Simulation summary

PBEsol gives CaGe2Mn2 (I4/mmm) a cell length a of 3.941 angstrom, a lattice constant c of 10.80 angstrom, a crystallographic density Dx of 5.841 g/cm3, a mean NN distance of 2.536 angstrom and a shortest nearest-neighbor distance of 2.398 angstrom. Experimentally, it has a = 4.153, c = 10.864 Å (270 K, neutron powder diffraction). PBE+D3 gives ordered Zn0.5Cd0.5Te0.25Se0.5S0.25 (P2) (remark: doubtful: it includes the strain energy of another functional's geometry) an alloy formation enthalpy from the P-42m parent compounds Zn4TeSe2S and Cd4TeSe2S of 11.37 meV/atom. r²SCAN predicts that A15 GeV3 has a mean density of states in a window of roughly ±0.4 eV centred on EF of 1.196 states/eV per atom. PBEsol predicts that a neutral Y vacancy (VY) in Ru2Si2Y (I4/mmm) (25-atom cell, from the pure elements) has an E_f of 5.3 eV. PBEsol gives the (001) surface of GaAl2As3 (Immm) (16.8 Å film) a mean NN distance of 2.577 angstrom, a film thickness measured between the outermost atomic centers of 15.27 angstrom and a shortest nearest-neighbor distance of 2.509 angstrom. PBE predicts that the (001) facet of Pb3SeTe2 (Immm) (13.4 Å film) has an E_vac − E_CBM of 4.1 eV. PBE gives the (11-20) surface of AuGaPAs (R3m) (5.8 Å film) a mean NN distance of 2.395 angstrom, a film thickness measured between the outermost atomic centers of 4.484 angstrom and a shortest nearest-neighbor distance of 2.317 angstrom. r2SCAN+D3(BJ) gives a P dopant on a S site (PS) (site 3 of 4) in ordered W0.5Mo0.5S2 (P-3m1) (1 in 32) a cell length a of 3.176 angstrom, a lattice constant c of 24.53 angstrom, a doped-site bond distance d_avg, averaged over the 3 nearest neighbours of 2.407 angstrom and a relative variation of the volume per atom of -0.441 %.